First-principles data

PET-OMat-S (machine-learned potential) predicts that Au2InBi2 in #194 (at a pressure of 4 GPa) has a volume of 25.5 Å³/atom.

r2SCAN+rVV10 gives WSn2 in #70 a volume of 20.7 Å³/atom.

PBEsol gives CaMnCl5 in #15 a volume of 25.1 Å³/atom.

r2SCAN predicts that Au2CuAl4 in #12 (at a pressure of 1 GPa) (remark: doubtful: it relaxed to a cell whose proportions differ from the given one's by over 8%) has a volume of 16.4 Å³/atom.

LDA gives full-Heusler MnFe2Si a volume of 10.2 Å³/atom. When it is measured, the volume is 10.92 Å³/atom (diffraction).

PBEsol gives MgCdHg2Se4 in #25 a volume of 28.1 Å³/atom.

r2SCAN gives Ni5CuGe2 in #166 a volume of 11.2 Å³/atom.

PBEsol gives Ni4CuSe8 in F-43m a volume of 18.5 Å³/atom.

HSE06 gives Cd3Hg2S3Te2 in #119 (+2.4% strain applied along the [001] axis) a volume of 29.5 Å³/atom.

Stillinger-Weber (force field) predicts that Zn6STe5 in #156 (+3% isotropic strain within the (10-10) plane) has a volume of 27.7 Å³/atom.

HSE06 predicts that NaLi2AcSb2 in #164 has a volume of 25.7 Å³/atom.

rev-vdW-DF2 gives PS2 in #5 (remark: doubtful: it relaxed to a cell whose proportions differ from the given one's by over 8%) a volume of 22.2 Å³/atom.

rVV10 gives C4H4Cl2HgN2O in #14 a volume of 13.2 Å³/atom. When it is measured, the volume is 13.60 Å³/atom (295 K, diffraction).

PET-OMat-S (machine-learned potential) gives SrNiCuAu in Pm (+0.5% biaxial strain in the (100) plane) a volume of 21.4 Å³/atom.

r2SCAN gives Cd5Se4Te in #139 a volume of 24.1 Å³/atom.

PBEsol gives Pb6SiS8 in #216 a volume of 32.8 Å³/atom.

r2SCAN predicts that rock salt ScSe in #225 (-4.5% isotropic strain within the (111) plane) has a volume of 19.7 Å³/atom. In the lab, unstrained ScSe (Fm-3m) shows a volume of 20.09 Å³/atom (diffraction).

LAK gives KRuO3 in #221 a volume of 12.0 Å³/atom.

HSE06+D3(BJ) predicts that AsS2 in #164 has a volume of 18.8 Å³/atom.

PBEsol predicts that K2PtCl6 in P4/mnc has a volume of 25.5 Å³/atom. Measurements on K2PtCl6 (Fm-3m) find a volume of 25.14 Å³/atom (100 K, diffraction).

PBEsol predicts that TaVW2C3 in R3m has a volume of 11.0 Å³/atom.

PET-OMAD-S (machine-learned potential) predicts that Sn3CGe2 in #115 (+1.5% strain applied along the [001] axis) has a volume of 23.8 Å³/atom.

rVV10 predicts that VTe2 in Pa-3 has a volume of 26.4 Å³/atom. Experimentally, VTe2 (C2/m) has a volume of 24.47 Å³/atom (diffraction).

PBEsol predicts that Pd4Cu in #87 has a volume of 14.0 Å³/atom.